Highest zone-center phonon (calculated without LO-TO splitting): calculated and measured

BaAlGeH (P3m1). Calculations give 1244 cm⁻¹ with PBEsol, 1322 cm⁻¹ with r²SCAN, 1271 cm⁻¹ with PBE+D3(BJ), 1305 cm⁻¹ with PET-MAD-S 1.6 (machine-learned potential) and 1229 cm⁻¹ with PET-OMAD-S (machine-learned potential). Experiment gives 1250 cm⁻¹ (powder, infrared and inelastic neutron scattering).

Cs2SiF6 (Fm-3m). Calculations give 718.8 cm⁻¹ with r²SCAN, 708.6 cm⁻¹ with PBEsol, 677.6 cm⁻¹ with CHGNet 0.3.0 (machine-learned potential), 723.6 cm⁻¹ with PET-MAD-S 1.6+D3(BJ) (machine-learned potential), 722 cm⁻¹ with HSE06, 720.9 cm⁻¹ with r²SCAN+D3(BJ), 720.6 cm⁻¹ with r²SCAN+D3(BJ)-ATM and 682.2 cm⁻¹ with PBE. Measurements give 723 cm⁻¹ (powder, infrared absorption in Nujol mull).

β-In2S3. Calculations give 372 cm⁻¹ with r²SCAN+rVV10 and 364 cm⁻¹ with r²SCAN. Measurements give 368 cm⁻¹ (beta, 300 K, Raman).

cubic Rb2MnF6. Calculations give 623 cm⁻¹ with r²SCAN+U. Measurements give 630 cm⁻¹ (powder, infrared absorption in Nujol mull).

LiFeAs (P4/nmm). Calculations give 331 cm⁻¹ with r²SCAN. Measurements give 328 cm⁻¹ (tetragonal 111-type, single crystal, 300 K, polarised Raman scattering).

tetragonal LaFeAsO. Calculations give 436 cm⁻¹ with r²SCAN. In the lab it is 438 cm⁻¹ (powder, far-infrared reflectivity).

rhombohedral As2Te3. Calculations give 206 cm⁻¹ with r²SCAN+rVV10, 195.4 cm⁻¹ with LDA, 192.6 cm⁻¹ with BEEF-vdW, 226 cm⁻¹ with HSE06+D3, 207.2 cm⁻¹ with r²SCAN+D3(BJ), 195.3 cm⁻¹ with PET-OMAD-S+D3(BJ) (machine-learned potential), 183.2 cm⁻¹ with rVV10 and 193.4 cm⁻¹ with CHGNet 0.3.0+D3(BJ) (machine-learned potential). Experiment gives 198.3 cm⁻¹ (powder, 295 K, Raman scattering).

hexagonal diamond Si (P63/mmc). Calculations give 503.4 cm⁻¹ with PBEsol, 522.9 cm⁻¹ with HSE06, 497.1 cm⁻¹ with PW91, 501.7 cm⁻¹ with optB86b-vdW, 508.3 cm⁻¹ with LDA, 508.5 cm⁻¹ with SCC-DFTB (tight binding), 498.3 cm⁻¹ with PBE and 494 cm⁻¹ with RPBE. Measurements give 516 cm⁻¹ (4-layer polytype, powder, Raman at room temperature).